Simulation summary

Q: What does r²SCAN+rVV10 give for MgSO3·5H2O in P1?
A: The net magnetic moment is 0.0 μB per atom.

Task: estimate the the RPA on the volume (on PBEsol's orbitals) result for zinc aluminum sulfide in Fd-3m.
Answer: volume by the RPA 17.96 Å³ per atom
Measurements on ZnAl2S4 (Fd-3m) find a volume of 17.88 Å³/atom (diffraction).

Task: estimate the r²SCAN+U result for CoCuF6 in C2/m.
Answer: density 4.05 g/cm³

Task: estimate the HSE06 hybrid DFT result for Sr3GeO5 in P4/ncc.
Answer: formation energy -2.6 eV per atom

Q: What does r2SCAN meta-GGA give for manganese copper nitride in P4/mmm?
A: The formation energy is -0.3 eV per atom.

Task: estimate the r2SCAN meta-GGA result for Pt4NdLi4 in I4/m.
Answer: formation energy -0.6 eV per atom

Task: estimate the DFT (PBE) result for calcium difluoride in P-62m.
Answer: volume 13 Å³ per atom
As measured, CaF2 (Fm-3m) has a volume of 13.59 Å³/atom (diffraction).

Q: What does DFT (PBE) give for SnGaV6 in F4132?
A: The volume is 15 Å³ per atom.

Q: What does r2SCAN meta-GGA give for Be4MnSe5 in I-4?
A: The largest atomic moment is 4.25 μB, the magnetisation is 0.00 T and the lead of parallel spins over the best other order is -3 meV per magnetic atom.

Task: estimate the r2SCAN meta-GGA result for W2RuB2 in Immm.
Answer: bulk modulus 344 GPa

Q: What does r2SCAN meta-GGA give for LuBaF5 in P4/mmm?
A: The volume is 14 Å³ per atom.

Task: estimate the r2SCAN meta-GGA result for Ti2ZnN in P63/mmc.
Answer: shear modulus 102.8 GPa and Young's modulus 252 GPa

Task: estimate the r²SCAN+U result for ReMnBr2Cl4 in C2.
Answer: volume 27 Å³ per atom

Q: What does r2SCAN meta-GGA give for CePd4Al4 in P4/nmm?
A: The formation energy is -0.9 eV per atom.

Task: estimate the r2SCAN meta-GGA result for ZnHfF6 in Fm-3m.
Answer: formation energy -3.5 eV per atom

Q: What does r²SCAN+U give for CuNiO5S in C2/m?
A: The formation energy is -1.3 eV per atom.

Q: What does r²SCAN+rVV10 give for magnesium selenide in P42/mnm?
A: The volume is 27 Å³ per atom.

Task: estimate the r2SCAN meta-GGA result for PtRh2Co2 in P41212.
Answer: net magnetic moment 1.3 μB per atom

Task: estimate the r²SCAN+U result for Mn2Ni7CuO10 in C2/m.
Answer: density 6.48 g/cm³

Q: What does r²SCAN+rVV10 give for Th2OCl in P4/nmm?
A: The density is 8.75 g/cm³, the cohesive energy is 6.29 eV/atom and the states at Fermi level is 0.131 per eV per atom.

Q: What does r2SCAN meta-GGA give for Ru2CaBa3O9 in P-3m1?
A: The calculated least direct gap is 1.32 eV.

Q: What does r²SCAN+rVV10 give for Tl4Ge2Te5 in P-1?
A: The net magnetic moment is 0.0 μB per atom.

Q: What does r2SCAN meta-GGA give for Na3MgNi4O8 in C2/m?
A: The volume is 10 Å³ per atom.

Q: What does DFT (PBEsol) give for Bi2O3 in P-3m1?
A: The formation energy is -1.2 eV per atom.
Experiment gives Bi2O3 (P21/c) a formation enthalpy of -573.9 kJ/mol.